beta-PbO [Pbcm], +2% uniaxial strain along [010] by rev-vdW-DF2 => volume 19.9 Å^3/atom; vs experiment: unstrained PbO (Pbcm): volume = 19.30 Å³/atom (diffraction)
Zr$_2$HfS$_2$Se$_4$ [P3m1, No. 156], +1.5% (0001) biaxial strain, out-of-plane dimension fixed by r2SCAN+rVV10 => avg. NN distance r$_{NN}$ 2.640 Å, min. Hf–1NN distance 2.564 Å, maximum distance from Hf to its first-shell neighbors 2.689 Å
Rb2SrZn2S4 [C2/m] by vdW-DF2 (remark: doubtful) => hole effective mass (harmonic mean over directions) 1.107 m_e
Al$_3$InP$_4$S$_{12}$Se$_4$ [P1, No. 1] by LDA => m$_e$* 0.92 m_e